Computed values

cadmium cyanamide in C2/m; GGA-PBEsol; V/N: 13.1 Å^3/atom; vs experimental value: CdCN2 (R-3m): volume = 13.10 Å³/atom (diffraction)